PBEsol run on copper indium telluride in Fdd2 finished: average volume per atom = 29.6 Å³/atom; vs experiment: CuInTe2 (I-42d): volume = 29.33 Å³/atom (diffraction)
r2SCAN run on Ge₂S₈SiSn in P2 finished: average volume per atom = 24.9 Å³/atom
r²SCAN+D4 run on AlO₃Si in P3̄1m finished: average volume per atom = 10.7 Å³/atom
r2SCAN run on Pd5Au in Cmmm finished: average volume per atom = 15.3 Å³/atom
PBEsol run on barium gold tin antimonide BaAu₂SnSb in I4̄m2 finished: average volume per atom = 26.0 Å³/atom
MACE-MPA-0 (machine-learned potential) run on BiRhO3 in Pnma finished: average volume per atom = 12.7 Å³/atom
PET-MAD-S 1.6 (machine-learned potential) run on titanium tantalum niobium antimonide Ti₁₀TaNbSb₄ in I4̄2m finished: average volume per atom = 17.7 Å³/atom
SG4 run on rubidium magnesium iron hydride Rb₂MgFeH₆ in P3̄m1 finished: average volume per atom = 14.7 Å³/atom
r2SCAN run on yttrium copper indium germanide Y₆Cu₆In₂Ge in C2/m finished: average volume per atom = 20.8 Å³/atom
r2SCAN run on tungsten mononitride in Cmcm finished: average volume per atom = 10.1 Å³/atom; vs experiment: WN (P-6m2): volume = 10.23 Å³/atom (diffraction)
HSEsol run on As₄CdSi₂Zn in I4̄ finished: average volume per atom = 22.2 Å³/atom
r2SCAN run on neodymium titanium germanide NdTiGe in P4/nmm (remark: doubtful) finished: average volume per atom = 22.8 Å³/atom; vs experiment: volume = 22.06 Å³/atom (diffraction)